| formula | symmetry | case | functional | remark | result | experimental value |
|---|---|---|---|---|---|---|
| Ge3C | P6_3mc, hexagonal | +0.75% isotropic strain within the (0001) plane | PBE | - | lattice parameter a 3.684 Å; cell parameter along the c axis 12.28 Å; D_calc 5.288 g/cm3; ⟨dNN⟩ 2.151 Å; shortest center-to-vertex distance in the C coordination polyhedron 2.012 Å; longest center-to-vertex distance in the C coordination polyhedron 2.205 Å | - |
| ordered AlAs0.5Sb0.5 | R3m, rhombohedral | (0001)-plane biaxial strain: +1.5%, cell clamped out of plane | PET-OMat-S (machine-learned potential) | without LO-TO splitting | highest Γ-point phonon frequency 340 cm⁻¹ | - |
| ordered Sc0.75In0.25N | C2/m, monoclinic | +1.5% isotropic strain within the (001) plane | PBE | - | direction-averaged hole mass mh (harmonic mean) 0.565 m_e; strain-induced change in total energy 5.792 meV per atom; mean in-plane stress σ∥ (positive = tensile) 5.200 GPa | - |
| SnSi5C4Ge2 | P3m1, trigonal | - | PBE | - | E_f 0.34 eV per atom | - |
| YAlO3 | R32 | - | PBEsol | doubtful | direction-averaged hole mass mh (harmonic mean) 1.678 m_e | - |
| Ga2MnTa | Cmmm, orthorhombic | - | PET-OMat-S (machine-learned potential) | - | Hill-averaged shear modulus GH 48.81 GPa; Hill-averaged Young's modulus 129.2 GPa; Poisson's ratio (Hill) 0.323; polycrystalline P-wave velocity 4.317 km s⁻¹; polycrystalline shear wave velocity 2.207 km s⁻¹; elastic-constant Debye temperature TD 294.9 K | - |
| Al2GaInN4 | Pm, monoclinic | uniaxial strain ∥ [100]: -0.75% | PET-OMAD-S+D3(BJ) (machine-learned potential) | - | average volume per atom 11.6 Å^3/atom | - |
| PbSi3CGe3 | Pmm2, orthorhombic | in the SnSi3CGe3 lattice | AM05 | - | average DOS within approximately ±0.2 eV of the Fermi level 0.246 states/eV per atom | - |
| Ti2NiAl5 | P2 | at 8 GPa | PBEsol | - | average DOS within approximately ±0.2 eV of the Fermi level 0.579 states/eV per atom | - |
| trigonal Te | P3_121, trigonal | - | PET-MAD-S 1.6 (machine-learned potential) | - | minimum optical phonon frequency ω_min at the Γ point (imaginary modes negative) 84.36 cm⁻¹ | - |
| NaRb2SbCl6 | Fm-3m, cubic | in the Rb2CuSbCl6 lattice | optB88-vdW | - | direction-averaged hole mass mh (harmonic mean) 1.948 m_e | - |
| α-PbO2-type SnO2 | Pbcn | -2.25% uniaxial strain along [100] | PET-OMat-S (machine-learned potential) | - | average volume per atom 12.3 Å^3/atom | unstrained SnO2 (P42/mnm): volume = 11.91 Å³/atom (diffraction) |